PET-OMat-S+D3(BJ) (machine-learned potential) predicts that Se (space group P3₁21) (+3% (0001) biaxial strain) has a minimum optical phonon frequency ω_min at the Γ point (imaginary modes negative) of 108.5 cm-1.

LAK predicts that V₆GeSi (space group Pm3̄) has a mean density of states in a window of roughly ±0.2 eV centred on E_F of 1.277 states/eV per atom.

PBE gives Cu3Au-type PtNi₃ (remark: without LO-TO splitting) a highest Γ-point phonon frequency of 246 cm-1.

TPSS gives Fe₂MnPt₃Ni₂ (space group Pmmm) (remark: not the ground state) a magnetization M of 1.46 μB per atom.

PBEsol predicts that hexagonal Na₃Sb (space group P6₃/mmc) has an atomic volume of 29.0 A^3/atom. When it is measured, the volume is 29.48 Å³/atom (diffraction).

PBEsol predicts that Zr₂Ge₂TeO (space group P4mm) (under 5 GPa) (remark: doubtful: the average over energy may be far from the value at the Fermi level itself, and can even change the other way) has a mean density of states in a window of roughly ±0.2 eV centred on E_F of 0.166 states/eV per atom.

rSCAN predicts that Au2PdSn (space group Fm-3m) has an atomic volume of 18.0 A^3/atom.

PBEsol predicts that Ag (space group Im3̄m) has an a of 3.225 Å, a calculated density of 10.68 g/cm^3 and a mean nearest-neighbour distance of 2.793 Å. As measured, Ag (Fm-3m) has a density of 10.5 g/cm³ (bulk).